Calculations on monoclinic AgCuSn (Cc) (fixed AgCuAl cell) with r2SCAN yield a theoretical Eg of 0.00 eV.
Calculations on tetragonal Zn5Cu3 (P4/mmm) with TM yield a density of electronic states g(E) within roughly 0.2 eV on either side of the Fermi level of 0.228 states/eV per atom.
With PBEsol, we obtain for chalcopyrite cadmium germanium phosphide (I-42d) ((001) biaxial strain, ε = -1%) a volume per atom of 21.9 Å³/atom. In experiments on unstrained CdGeP2 (I-42d), the volume is 22.15 Å³/atom (diffraction).
Calculations on trigonal InSbSSe2 (P3m1) (strained +1.5% in shear between [11-20] and [1-100]) with LDA (remark: without LO-TO splitting) yield a highest optical phonon frequency at Γ of 226 1/cm.
With PBEsol, we obtain for rhombohedral SrAg2Al (R-3m) (remark: doubtful) an intraband plasma frequency ωp (E ∥ c) of 3.635 eV and a c-axis resistivity scaling figure of merit (ρ0λ) of 24.80 10⁻¹⁶ Ω m².
With PBEsol+SOC, we obtain for Fe2IrZn (P4/mmm) a net spin moment of 1.48 μB/atom.
With HSE06, we obtain for rhombohedral Mg2CdHg4S7 (R3m) a lowest zone-center optical phonon frequency (negative if imaginary) of 18.74 1/cm.
With PET-MAD-S 1.6 (machine-learned potential), we obtain for tetragonal La4SnP (P4/mmm) a formation energy of -0.79 eV per atom.
With SevenNet-0 (machine-learned potential), we obtain for hexagonal Hf2GaC (P63/mmc) a volume per atom of 16.7 Å³/atom.
With BLYP, we obtain for cubic Zr6AgGa (Pm-3) a density of electronic states g(E) within roughly 0.2 eV on either side of the Fermi level of 1.008 states/eV per atom.
Calculations on Sr2SnS3Se (Ama2) with r2SCAN yield a volume per atom of 28.4 Å³/atom.
With WC, we obtain for cubic BaCaAuSb (F-43m) a formation energy of -0.89 eV per atom.